{"compound": "SrAu2Ge2", "space_group": "I4/mmm", "method": "r²SCAN", "incompressibility [GPa]": 79}
{"compound": "monoclinic Sr₂Bi₂O₂Te₃", "space_group": "#12", "method": "HSE06+D3", "net spin moment [Bohr magnetons per atom]": 0.00}
{"compound": "monoclinic Zn₂Si₂SbAs₃", "space_group": "#5", "method": "r²SCAN", "net spin moment [Bohr magnetons per atom]": 0.00}
{"compound": "trigonal PtAg₅", "space_group": "#164", "method": "r²SCAN", "mean atomic volume [Å3/atom]": 16.8}
{"compound": "cubic Nb₆RuZn", "space_group": "#200", "method": "r²SCAN", "net spin moment [Bohr magnetons per atom]": 0.00}
{"compound": "monoclinic Y₂Pd₆Al", "space_group": "#12", "method": "r²SCAN+rVV10", "heat of formation [eV per atom]": -0.87}
{"compound": "kieserite (MgSO₄·H₂O)", "expt.": "bulk modulus = 48.1 GPa (high-pressure XRD)", "method": "r²SCAN+rVV10", "incompressibility [GPa]": 62}
{"compound": "orthorhombic BaRhAl₄", "space_group": "#51", "method": "r²SCAN", "G [GPa]": 40, "Young's modulus [GPa]": 97}
{"compound": "LiV15C8", "space_group": "Cm", "method": "r²SCAN", "heat of formation [eV per atom]": -0.45}
{"compound": "rhombohedral Zr₅Ga₂C₃", "space_group": "#166", "system": "(101̄1) facet", "method": "r²SCAN", "E_surf [J/m2]": 2.05}
{"compound": "monoclinic CsSbS₂", "space_group": "#14", "system": "(100) facet", "method": "r²SCAN", "E_surf [J/m2]": 0.08}
{"compound": "triclinic Ag₈CrSb₇S₈", "space_group": "#1", "method": "r²SCAN+rVV10", "incompressibility [GPa]": 41}
{"compound": "orthorhombic TiCoSi", "space_group": "#62", "system": "(112) facet", "method": "r²SCAN", "electron work function [eV]": 4.38}
{"compound": "orthorhombic BaLaAlO₄", "space_group": "#19", "method": "r²SCAN", "mass per unit volume [g/cm^3]": 5.83, "decomposition energy (negative if stable) [meV atom⁻¹]": -12, "cohesive energy [eV per atom]": 6.40}
{"compound": "rhombohedral Cd₄ZnTe₅", "space_group": "#160", "system": "cadmium-site vacancy (V_{Cd})", "method": "r²SCAN+rVV10, against HSE06's band edges", "ionization energy of the deepest defect level, measured from the nearer band edge [eV]": 0.72}
{"compound": "tetragonal NbTe₄", "space_group": "#124", "method": "r²SCAN", "incompressibility [GPa]": 38}
{"compound": "hexagonal Cr₄₇GeC₄₈", "space_group": "#189", "system": "spin polarization neglected", "method": "r²SCAN", "mass per unit volume [g/cm^3]": 6.50, "cohesive energy [eV per atom]": 5.42, "N(EF) [per eV per atom]": 0.383}
{"compound": "rhombohedral Zn₃Al₂Te₆", "space_group": "#146", "system": "(101̄0) facet", "method": "r²SCAN", "remark": "may be polar", "E_surf [J/m2]": 0.41}
{"compound": "rhombohedral BiGaO₃", "space_group": "#161", "method": "HSE06", "calculated direct band gap [eV]": 4.43}
{"compound": "tetragonal Zn₅TeSe₄", "space_group": "#119", "method": "r²SCAN+rVV10", "mean atomic volume [Å3/atom]": 23.6}
{"compound": "rhombohedral LiBiS₂", "space_group": "#166", "method": "G₀W₀@r²SCAN", "bandgap calculated with G0W0 [eV]": 2.17}
{"compound": "tetragonal MgTlAs", "space_group": "#129", "method": "optB86b-vdW", "mass per unit volume [g/cm^3]": 6.66}
{"compound": "hexagonal BaPd₃Au₂", "space_group": "#191", "system": "(112̄1) facet", "method": "r²SCAN", "electron work function [eV]": 4.07}
{"compound": "trigonal K₃V₃O₈", "space_group": "#164", "system": "(0001) facet", "method": "r²SCAN+rVV10", "IP [eV]": 4.08}